| compound | symmetry | functional | formation energy per atom [eV per atom] | experiment |
|---|---|---|---|---|
| CuAg2P2O7 | No. 15 | r²SCAN+U | -1.70 | - |
| SnGaO2Cl | No. 11 | r²SCAN+rVV10 | -1.64 | - |
| Ca3Br5Cl | No. 65 | r²SCAN+rVV10 | -2.37 | - |
| Ba2Pd4PtBi3 | P-4m2 | r²SCAN+rVV10 | -0.59 | - |
| Mo3Tb2Si4 | No. 14 | r2SCAN | -0.69 | - |
| Co6Fe | No. 148 | r2SCAN | -0.05 | - |
| C28H40Cl4N2Nb | P1 | r²SCAN+rVV10 | -0.21 | - |
| TlScB2O6 | No. 148 | r2SCAN | -2.50 | - |
| AuCa3N | No. 221 | r2SCAN | -0.84 | - |
| AgLi2I3 | No. 9 | r²SCAN+rVV10 | -0.99 | - |
| TaCuAl | Amm2 | r2SCAN | -0.29 | - |
| La2Ge5 | No. 65 | r2SCAN | -0.56 | - |
| Cu2GeS3 | No. 157 | r2SCAN | -0.30 | Cu2GeS3 (Cc): formation enthalpy -214 kJ/mol (by electromotive force measurements) |
| Li2GeMoN4 | I-4 | r2SCAN | -0.56 | - |
| Pd2Ba3 | No. 167 | r2SCAN | -0.47 | - |
| AuCaSr3 | No. 8 | r2SCAN | -0.36 | - |
| Ti4ZrSr5O15 | No. 123 | r2SCAN | -3.45 | - |
| Au4AgBa | No. 216 | r2SCAN | -0.38 | - |
| Ca3Fr2I8 | No. 12 | r²SCAN+rVV10 | -1.78 | - |
| InMg2 | No. 71 | r2SCAN | -0.11 | - |
| C10H8N2O8Se2V2 | P-1 | r²SCAN+rVV10 | -0.64 | - |
| Fe6V7 | No. 166 | r2SCAN | 0.00 | - |
| Ti5RhGa2 | I4/mmm | r2SCAN | -0.45 | - |
| SnTiPt2 | No. 63 | r2SCAN | -0.77 | - |
| SnPbY | No. 63 | r2SCAN | -0.58 | - |
| Al2Ir3Mn | No. 164 | r2SCAN | -0.87 | - |
| Hf4CO | No. 109 | r2SCAN | -1.29 | - |
| CoFe2Mn | No. 139 | r2SCAN | 0.04 | - |
| Pd2Yb5 | No. 15 | r2SCAN | -0.58 | - |
| KNaTl2Cl8 | I-4 | r²SCAN+rVV10 | -1.37 | - |
| Pt14IrMn | No. 38 | r2SCAN | -0.08 | - |
| VCa2O4 | No. 55 | r²SCAN+U | -3.02 | - |